Computed values

| Formula | Symmetry | Case | Theory | Remark | Result | lab value |
|---|---|---|---|---|---|---|
| WMoSi4 | - | (100) film, about 8 Å thick ({001} on the underlying tetragonal axes) | DFT (LDA) | - | average DOS within approximately ±0.2 eV of the Fermi level 0.575 states/eV per atom | - |
| monoclinic ordered AlP0.5As0.5 | Cm, monoclinic | - | DFT (r2SCAN) | - | cell length a 13.06 Å; unit cell dimension b 3.942 Å; length of lattice vector c 11.14 Å | - |
| cubic Zn4Li4As3P | P-43m, cubic | - | MACE-MPA-0 (machine-learned potential) | - | transverse wave speed cT in a polycrystalline solid 2.864 km s⁻¹; Debye temperature from elastic wave velocities 366.4 K | - |
| HgSn3 | P63/mmc | (0001) surface, 8.2 Å film | DFT-PBEsol | doubtful | average DOS within approximately ±0.2 eV of the Fermi level 0.552 states/eV per atom | - |
| PtTe | R-3m | sheet, 1 layer | rev-vdW-DF2 | - | average DOS within approximately ±0.2 eV of the Fermi level 0.596 states/eV per atom | - |
| gamma′-Co3Ti | - | - | PET-OMat-S (machine-learned potential) | - | atomic volume 11.4 Å³ per atom | volume 11.80 Å³/atom (diffraction) |
| orthorhombic palladium disulfide | - | atomically thin sheet, 1 layer | r²SCAN+rVV10 | - | cleavage energy Ecl 0.43 J/m² | - |
| L21 AlFeCo2(110) | - | 4.0 Å film | DFT-PBEsol | - | average DOS within approximately ±0.2 eV of the Fermi level 1.065 states/eV per atom; DOS spin polarization near EF -45.60 %; highest spin magnetic moment among all atomic sites 2.625 μ_B | - |
| tetragonal Zr2As3Se | P4mm, tetragonal | neutral As monovacancy (V_As) (8-fold site), 24-atom cell, from the pure elements | optB88-vdW | doubtful: it includes the strain energy of another functional's geometry | formation enthalpy 0.32 eV | - |
| tetragonal CoTiZrSi2 | I-4m2, tetragonal | - | DFT-PBEsol | - | average DOS within approximately ±0.2 eV of the Fermi level 0.942 states/eV per atom; DOS spin polarization near EF 34.03 %; highest spin magnetic moment among all atomic sites 0.655 μ_B | - |
| skippenite (Bi2Se2Te) | - | - | PBE+D3(BJ) | - | cell length a 4.231 Å; length of lattice vector c 28.83 Å; D_calc 7.840 g/cm³; mean distance to the closest neighbouring atom 2.947 Å; mean layer spacing 9.611 Å | a = 4.183, c = 29.12 Å (skippenite), density 7.94 g/cm³ (tetradymite structure, from X-ray cell) |
| hexagonal nickel selenide | P63/mmc, hexagonal | - | DFT (LDA) | - | average DOS within approximately ±0.4 eV of the Fermi level 0.648 states/eV per atom | - |
| ilmenite potassium metaantimonate | - | - | mBJ | - | average electron effective mass 0.67 m₀ | - |
| inverse spinel magnesium gallate | Imma, orthorhombic | In dopant on a Ga site (In_Ga) (4-fold site), 1 in 16 | DFT (r2SCAN) | - | energy of substitution 1.04 eV | - |
| orthorhombic ordered Ge0.25Si0.75(010) | Imm2, orthorhombic | 19.2 Å film, hydrogen-capped | rev-vdW-DF2 | - | γ (relative to bulk and molecular H2) 0.366 J/m² | - |
| tetragonal NbTaP2O10 | P4mm, tetragonal | - | DFT-PBEsol | - | longitudinal sound speed in the polycrystalline material 6.691 km s⁻¹; transverse wave speed cT in a polycrystalline solid 3.699 km s⁻¹; Debye temperature from elastic wave velocities 536.6 K | - |
| monoclinic nickel ditelluride | C2/m, monoclinic | Co dopant on a Ni site (Co_Ni), under -0.75% of biaxial strain in the (10-10) plane, 1 in 8 | PBE+D2 | - | average DOS within approximately ±0.4 eV of the Fermi level 0.513 states/eV per atom | - |
| wolframite-type indium tantalate(001) | - | 10.3 Å film | DFT-PBEsol | - | ionisation energy 6.77 eV | - |
| NaCl-type yttrium antimonide(001) | - | 18.6 Å film | DFT (LDA) | doubtful: it includes the strain energy of another functional's geometry | E_surf 0.72 J/m² | - |
| diyttrium carbide electride(11-20) | - | 10.7 Å film | DFT-PBEsol | - | E_surf 1.38 J/m² | - |
| K8SeS3 | Pm-3m | - | DFT (r2SCAN) | - | atomic volume 34.8 Å³ per atom | - |
| monoclinic TaAlN2O(010) | Cc, monoclinic | 6.1 Å film | vdW-DF-cx | doubtful: it includes the strain energy of another functional's geometry | E_surf 1.78 J/m² | - |
| orthorhombic ordered NbAs0.5P0.5(010) | Imm2, orthorhombic | 6.8 Å film | DFT (LDA) | - | WF 4.84 eV | - |
| monoclinic CoIn2Na3O6 | C2/m, monoclinic | - | DFT-PBEsol | doubtful | mean high-frequency relative permittivity 4.949; mean long-wavelength refractive index 2.225 | - |
| rock-salt CdS | Fm-3m | - | DFT-PBE | - | theoretical energy band gap 0.21 eV | CdS (hexagonal, P63mc): band gap 2.42 eV |
| orthorhombic Sn2AgCo(100) | Pmn21, orthorhombic | 5.8 Å film | DFT-PBE | - | theoretical energy band gap 0.00 eV | - |
| orthorhombic MgLi2(100) | Cmcm, orthorhombic | 4.9 Å film | SevenNet-l3i5 (machine-learned potential) | - | E_surf 0.40 J/m² | - |
| tetragonal NiPdGe | P4/nmm, tetragonal | neutral Pd monovacancy (V_Pd), 24-atom cell | DFT-PBE | - | average DOS within approximately ±0.4 eV of the Fermi level 0.267 states/eV per atom | - |
| rhombohedral lanthanum aluminate | - | - | HSEsol | - | theoretical energy band gap 5.47 eV | band gap 5.6 eV (perovskite) |
| monoclinic ordered HfS0.5Se1.5 | Pm, monoclinic | atomically thin sheet, 1 layer | DFT (LDA) | - | E_vac − E_CBM 5.30 eV | - |
| D019 MoCo3 | P63/mmc | (0001) surface, 8.2 Å film | DFT (LDA) | - | average DOS within approximately ±0.2 eV of the Fermi level 1.232 states/eV per atom; DOS spin polarization near EF -32.50 %; highest spin magnetic moment among all atomic sites 0.619 μ_B | - |
| cubic calcium hexaboride | Pm-3m, cubic | - | DFT-PBEsol | doubtful: it includes the strain energy of another functional's geometry | ΔHf -0.39 eV atom⁻¹ | formation enthalpy -0.177 eV/atom (298 K) |